formula & space group & system & measured & theory & remark & highest zone-center phonon frequency [cm-1] \\
\hline
BN & Fmm2 & -0.75% (010) biaxial strain & unstrained BN (hexagonal, AA' stacking, P63/mmc): highest zone-centre phonon = 1366 cm⁻¹ (Raman spectroscopy) & DFT-LDA & without LO-TO splitting & 1437 \\
Sc₂O₃ & P3̄m1 & - & Sc2O3 (Ia-3): highest zone-centre phonon = 669 cm⁻¹ (powder, Raman) & MACE-MPA-0+D3(BJ) (machine-learned potential) & without LO-TO splitting & 548 \\